According to r2SCAN meta-GGA, Hf_Zr in hexagonal Sc-Zr compound Sc₃Zr in P-6m2, hexagonal (1 in 9) has an average DOS within approximately ±0.4 eV of the Fermi level of 1.514 states/eV per atom.
According to DFT (PBEsol), Heusler InMnNi₂ has an average DOS within approximately ±0.2 eV of the Fermi level of 0.672 states/eV per atom, a Fermi velocity averaged over the Fermi surface of 4.646 10⁵ m/s, a spin polarization P close to the Fermi level of -32.52 % and a maximum local spin moment of 3.463 Bohr magnetons. Measurements on InMnNi2 (Fm-3m) find an ordered moment of 3.7 μB (for Mn, 15 K, XMCD).
At the DFT (PBEsol) level, V_Bi⁰ in cubic Cu₃BiO₄ (copper bismuth oxide) in Pm-3n, cubic (32-atom cell) shows an average DOS within approximately ±0.4 eV of the Fermi level of 0.531 states/eV per atom.
According to HSE06 hybrid DFT, FeCo3 in R-3m (remark: doubtful: it includes the strain energy of another functional's geometry) has a formation energy of -0.07 eV per atom.
According to vdW-DF2, a (001)-oriented surface of monoclinic SrMnZrN₃ (strontium manganese zirconium nitride) in P2₁/m, monoclinic (14.6 Å film) has a work function of 2.57 eV.
According to AM05, V_Sr⁰ in tetragonal NbO₃Sr (40-atom cell) has an average DOS within approximately ±0.4 eV of the Fermi level of 0.236 states/eV per atom.
At the BEEF-vdW level, P_Cu in orthorhombic Sr₂CuO₃ (strontium copper oxide) in Immm, orthorhombic (1 in 5) shows an average DOS within approximately ±0.4 eV of the Fermi level of 0.119 states/eV per atom.
According to HISS, Na_Ag in chalcopyrite AgAlTe₂ (1 in 8) has a computed maximum bandgap in the neighbourhood of the Fermi energy of 2.626 eV and a computed occupied-unoccupied gap of 2.626 eV. When undoped AgAlTe2 (I-42d) is measured, the band gap is 2.27 eV.
According to r2SCAN meta-GGA, Ge_As (site 1 of 5) in monoclinic As₅In₇Sb₂ in Cm, monoclinic (1 in 15) has a computed occupied-unoccupied gap of 0.000 eV.
At the r2SCAN meta-GGA level, cubic BaO₆RuSrTi in F-43m, cubic shows a polycrystalline transverse sound velocity of 4.083 km s⁻¹ and a Debye temperature (elastic) of 584.0 K.
According to HSE06 hybrid DFT, monoclinic C₃GaNSi₃ in Pm, monoclinic has a computed maximum bandgap in the neighbourhood of the Fermi energy of 3.597 eV and a computed occupied-unoccupied gap of 3.597 eV.
At the r2SCAN meta-GGA level, Se substituting for Sb (site 3 of 4) in InAl5As2Sb4 in P3m1 (1 in 12) shows an a of 4.300 Å, a unit-cell edge length c of 20.94 Å, a doped-site bond distance d_avg, averaged over the 4 nearest neighbours of 2.597 Å and a relative change in volume per atom of -0.454 %.
At the r2SCAN meta-GGA level, VPt2Pd6 in Fmmm shows an average DOS within approximately ±0.4 eV of the Fermi level of 1.008 states/eV per atom.
At the HSE06 hybrid DFT level, a (10-10) film of Sr3PdSn3Bi2 (about 14 Å thick (on the ordered crystal's own axes), with Ca for the outermost Sr) shows an average DOS within approximately ±0.2 eV of the Fermi level of 0.246 states/eV per atom.
According to HSE06 hybrid DFT, the (010) surface of M-type GdTaO4 in C2/c (11.0 Å film) has a net magnetization of 1.17 μ_B/atom.
At the PET-MAD-S 1.6 (machine-learned potential) level, Nb2Mo4IrRh in Pm shows an average volume per atom of 15.8 Å³/atom.